First-principles data

DFT (r2SCAN) run on V₃TaCN (space group Imm2, no. 44), on the lattice of TaMo3CN finished: mean distance to the closest neighbouring atom = 1.940 Å, mean distance d_avg of the 3 nearest atoms from the V site = 2.081 Å
DFT-PBEsol run on Al₂CaO₄ (space group P2₁/m, no. 11) (remark: without LO-TO splitting) finished: maximum zone-center phonon frequency (no LO-TO splitting) = 734 1/cm
OFR2 run on Nb₂TaN₃ (space group P6̄2c, no. 190) finished: DOS within ~0.4 eV of E_F = 0.157 states/eV per atom, alloy formation enthalpy from the P6̄2m parent compounds TaN and NbN = -3.600 meV/atom
DFT-PBEsol run on NaSbTe₂ (space group R3m, no. 160) finished: mean atomic volume = 31.4 Å³ per atom
DFT (LDA) run on Ni₂SrSi (space group R3̄m, no. 166) finished: DOS within ~0.2 eV of E_F = 0.604 states/eV per atom, Fermi velocity averaged over the Fermi surface = 4.918 10⁵ m/s
DFT (LDA) run on wurtzite InN (space group P63mc), -4.5% biaxial strain in the (10-10) plane finished: mean atomic volume = 14.2 Å³ per atom; vs observed: unstrained InN (P63mc): volume 15.39 Å³/atom (diffraction)
GFN1-xTB (tight binding) run on hexagonal BN finished: mean atomic volume = 9.3 Å³ per atom; vs observed: volume 9.04 Å³/atom (diffraction)
MACE-MPA-0 (machine-learned potential) run on SrO₂ (space group Cmcm, no. 63) (remark: doubtful: it relaxed to a cell whose proportions differ from the given one's by over 8%) finished: formation energy = -2.08 eV per atom; vs observed: SrO2 (I4/mmm): formation enthalpy -633.4 kJ/mol (298 K)
revPBE0 run on Ga₃NP₂ (space group I4̄m2, no. 119), -3% uniaxial strain along [001], other dimensions held finished: calculated direct gap E_g,dir = 1.992 eV
SCAN+rVV10 run on Cs4CuAg3Po4 (space group I-42m) (remark: doubtful: it includes the strain energy of another functional's geometry) finished: alloy formation enthalpy from the P4/nmm parent compounds CsAgPo and CsCuPo = 5.544 meV/atom
DFT-PBEsol run on Sn₄NiCo₂ (space group R3̄m, no. 166) finished: DOS within ~0.2 eV of E_F = 0.610 states/eV per atom, Voigt–Reuss–Hill shear modulus = 54.48 GPa, isotropic Young's modulus in the Voigt–Reuss–Hill (VRH) scheme = 142.2 GPa, elastic stiffness constant C11 = 176.4 GPa, elastic stiffness constant C12 = 97.84 GPa, elastic stiffness constant C13 = 91.43 GPa
hybrid DFT (HSE06) run on LuCoH6 (space group R-3m), +0.75% biaxial strain in the (0001) plane finished: calculated energy gap = 2.22 eV
r²SCAN+D4 run on CaSrBaS₃ (space group C2/m, no. 12) finished: average ε_∞ = 4.473, orientationally averaged refractive index in the long-wavelength limit = 2.115
DFT (r2SCAN) run on Pb₂BaF₆ (space group Immm, no. 71), at 5 GPa finished: mean atomic volume = 17.0 Å³ per atom
PBEsol+SOC run on RaAg₂SiS₄ (space group I4̄2m, no. 121) finished: mean atomic volume = 22.8 Å³ per atom
AFQMC run on Si₂AsN₃ (space group P2₁, no. 4) finished: atomization energy per atom = 4.645 eV per atom